{"compound": "ZrSeTe", "space_group": "P3m1", "system": "2D sheet, 5-layer slab", "method": "PBE+D3(BJ)", "remark": "doubtful", "work function Φ [eV]": 4.86}
{"compound": "HfSnS3Se", "space_group": "P3m1", "system": "neutral point defect Se(Sn), 24 atoms per supercell, pure elements as reference", "method": "DFT-r2SCAN", "remark": "doubtful: it includes the strain energy of another functional's geometry", "E_form [eV]": 2.68}
{"compound": "AlSc4N5", "space_group": "R-3m", "system": "neutral point defect Vac(Al), 40 atoms/cell", "method": "r2SCAN+rVV10", "remark": "doubtful: the moment doesn't fit the electron count, so bands are partly filled on this k-mesh", "M_tot per cell [μ_B]": 2.596, "maximum local spin moment [μ_B]": 0.320}
{"compound": "In2TeSe", "space_group": "R3m", "method": "PBE+D3", "remark": "doubtful", "G_H [GPa]": 12.44, "modulus of elasticity (Hill average) [GPa]": 32.09, "elastic modulus C11 [GPa]": 55.18, "elastic modulus C12 [GPa]": 17.88, "elastic modulus C13 [GPa]": 13.42, "elastic modulus C33 [GPa]": 35.31}
{"compound": "clinopyroxene MgGeO3", "system": "(001) surface, 10.3-Å-thick slab", "method": "DFT-PBE", "ionization energy [eV]": 6.61}
{"compound": "antifluorite Be2C", "method": "mBJ", "calculated largest gap near E_F [eV]": 1.814, "calculated energy gap between occupied and unoccupied states [eV]": 1.814}
{"compound": "orthorhombic PdSe2", "space_group": "Pbca", "system": "neutral Pd-on-Se antisite, 24-atom cell, Se-rich", "method": "MACE-MPA-0 (machine-learned potential)", "remark": "doubtful: it includes the strain energy of another functional's geometry", "E_form [eV]": 1.62}
{"compound": "BaSc2B2O7", "space_group": "R32", "method": "MACE-MPA-0 (machine-learned potential)", "elastic modulus C44 [GPa]": 9.10, "maximum zone-centre vibrational frequency of the computational cell [cm⁻¹]": 1187, "polycrystalline Poisson's ratio ν (Hill average)": 0.382, "longitudinal acoustic velocity (polycrystalline average) [km s⁻¹]": 6.012, "S-wave velocity of the polycrystalline material [km s⁻¹]": 2.623, "θ_D^el [K]": 335.7}
{"compound": "TaMoCN", "space_group": "P3m1", "system": "neutral point defect Vac(N), 36 atoms/cell", "method": "DFT-PBE", "average DOS within approximately ±0.4 eV of the Fermi level [states/eV per atom]": 0.387}
{"compound": "Mg2GeZnO4", "space_group": "P2/m", "method": "RPBE", "directionally averaged hole effective mass (harmonic mean) [m_e]": 1.296}
{"compound": "YTi3O6", "space_group": "R3", "method": "DFT-PBEsol", "remark": "doubtful: the smearing may have much effect on the result", "magnetic moment per atom [Bohr magnetons per atom]": 0.00}
{"compound": "HfO2", "space_group": "P4_2/nmc", "system": "(100) surface, 8.9-Å-thick slab", "method": "HSE06@PBE", "calculated E_g^dir [eV]": 4.904, "experiment": "bulk HfO2 (monoclinic, P21/c): smallest direct gap = 5.61 eV (powder, 300 K, diffuse reflectance)"}
{"compound": "RuNiAl2", "space_group": "P4/mmm", "method": "DFT-r2SCAN", "average DOS within approximately ±0.2 eV of the Fermi level [states/eV per atom]": 0.327, "Fermi velocity averaged over the Fermi surface [10⁵ m/s]": 5.551}
{"compound": "GeO2", "space_group": "P4_32_12", "system": "(100) surface, 5.0-Å-thick slab", "method": "vdW-DF-cx", "ionization energy [eV]": 8.43}
{"compound": "ZnHfSb2", "space_group": "R3m", "system": "(11-20) surface, 4.5-Å-thick slab", "method": "HSE06@PBE", "calculated E_g^dir [eV]": 1.326}
{"compound": "InAlAs2", "space_group": "Cm", "method": "DFT-PBEsol", "average volume per atom [Å³/atom]": 25.4}